NiPtSi(100) in I4̄m2 (7.8 Å film) was studied in DFT (PBEsol), where its vacuum work function equals 5.08 eV.
BiSi₁₅ in P1̄ (close pair) was studied in DFT-LDA, where its pair interaction energy E_int (negative values indicate attraction) equals 0.141 eV.
Within DFT (r2SCAN), low-temperature orthorhombic lanthanum cuprate is found to have an electronic density of states near the Fermi level (within about 0.4 eV) of 0.136 states/eV per atom.
Within PBE+D3(BJ), BiAsSb2S2Te4 in Cm (remark: doubtful: the gap is so narrow that the bands may be inverted) is found to have a conduction-band effective mass of 0.31 m₀.
K9Te3H2F in P-3m1 was studied in PBE0 (remark: doubtful: it includes the strain energy of another functional's geometry), where its ΔE_mix vs. Pm3̄m K₃TeF and Pm3̄m K₃TeH equals -0.312 meV per atom.
I-gold(I) bromide was studied in DFT (PBE), where its mean atomic volume equals 32.5 A^3/atom. When it is measured, the volume is 27.85 Å³/atom (diffraction).
Within DFT (r2SCAN), Sc_{Ti} (14-fold site) in titanium in Cmmm (under +3% of biaxial strain in the (10-10) plane, 1 in 36) is found to have an energy of substitution of 0.08 eV.
Se₈TaV in P422 was studied in DFT (r2SCAN), where its electronic density of states near the Fermi level (within about 0.4 eV) equals 0.282 states/eV per atom.
GeO₈Si₂Sn in P2/m was studied in PBE+D3, where its mean atomic volume equals 9.5 A^3/atom.
A (001) film of Au₂Ti (about 13 Å thick) was studied in DFT (PBEsol) (remark: doubtful: the cells may be in different spin or electronic states, so their differences needn't come from the stated change), where its magnetic moment per atom equals 0.01 μB/atom.
Li5ReO6 in C2/m was studied in SevenNet-0 (machine-learned potential), where its ΔEf equals -1.98 eV atom⁻¹.
Within DFT (PBE), a sheet of As₅Ge₆P (remark: doubtful) is found to have an IP of 5.25 eV.
A sheet of GeSe₆Sn₂ in P3̄1m (1 layer) was studied in PET-OMAD-S+D3(BJ) (machine-learned potential), where its ΔEf equals -0.15 eV atom⁻¹.
Within DFT-LDA, Bi₄GeSnTe₈ in P1̄ is found to have a calculated Eg of 0.39 eV.
Within AM05, CdInO₄Sc in R3m is found to have a calculated max. energy gap near EF of 1.338 eV and a calculated E_LUMO − E_HOMO of 1.338 eV.
Within PET-OMat-S (machine-learned potential), In7AlN8 in P-42m is found to have a ΔEf of -0.13 eV atom⁻¹.
A neutral N vacancy (site 2 of 5) in HfZr3TiN5 in R3m (40-atom cell) was studied in DFT (PBEsol), where its electronic density of states near the Fermi level (within about 0.4 eV) equals 0.333 states/eV per atom.
Within PET-OMat-S (machine-learned potential), AgAl(001) in I4₁/amd (8.4 Å film) is found to have an E_surf of 0.92 J/m2.
Within PBE+D3(BJ), Cd_{In} (site 1 of 3) in GaIn₃SSe₃ in P3m1 (under +3% of biaxial strain in the (0001) plane (on the ordered crystal's own axes), 1 in 12) is found to have an energy of substitution of 0.79 eV.
InO₃V in Pnma was studied in DFT (PBEsol), where its magnetic moment per atom equals 0.39 μB/atom.
A neutral Sn vacancy in a sheet of SnSe2 (36-atom cell) was studied in hybrid DFT (HSE06), where its calculated E_LUMO − E_HOMO equals 0.228 eV, its net μ_spin per cell equals 4 μ_B and its largest single-site spin moment (m_max) equals 0.385 μ_B.
Au₂CuSn₃ in R3̄c was studied in PET-OMAD-S (machine-learned potential), where its mean atomic volume equals 21.2 A^3/atom.
A sheet of IPZn₂ in R3m (2 layers) was studied in PBE+D3(BJ) (remark: doubtful), where its IP equals 3.95 eV.
CuY in Pm3̄m was studied in DFT (PBEsol), where its electronic density of states near the Fermi level (within about 0.4 eV) equals 0.699 states/eV per atom.
Within PBE+D3(BJ), Ga₅InSeTe₅ in Cm is found to have a mean atomic volume of 29.6 A^3/atom.
Within DFT (PBE), GeSi₂(100) in C2/m (5.9 Å film, hydrogen-capped) is found to have a conduction band minimum below the vacuum level of 3.36 eV.
Co_{Ni} (site 5 of 8) in GeNi₈Si₃ in Pm (1 in 16) was studied in r2SCAN+rVV10 (remark: doubtful: it includes the strain energy of another functional's geometry), where its energy of substitution equals 0.28 eV.
A sheet of WSSe in Pm (1 layer) was studied in PBE+D3(BJ) (remark: doubtful), where its IP equals 5.02 eV.
rhombohedral germanium telluride(112̄0) (4.2 Å film) was studied in HSE06@PBE, where its IP equals 4.83 eV.
A (10-10) film of zinc sulfide (about 10 Å thick, with Te for the outermost S) was studied in PBEsol+U, where its IP equals 4.48 eV.
Neutral As_{Ga} in AlAsGaN in P3m1 (36-atom cell, from the pure elements) was studied in DFT-LDA (remark: doubtful: it includes the strain energy of another functional's geometry), where its defect formation enthalpy ΔHf equals 1.80 eV.
Within DFT (PBEsol), a neutral O vacancy in NaOH in Pbcm (24-atom cell, from the pure elements) is found to have a defect formation enthalpy ΔHf of 3.76 eV.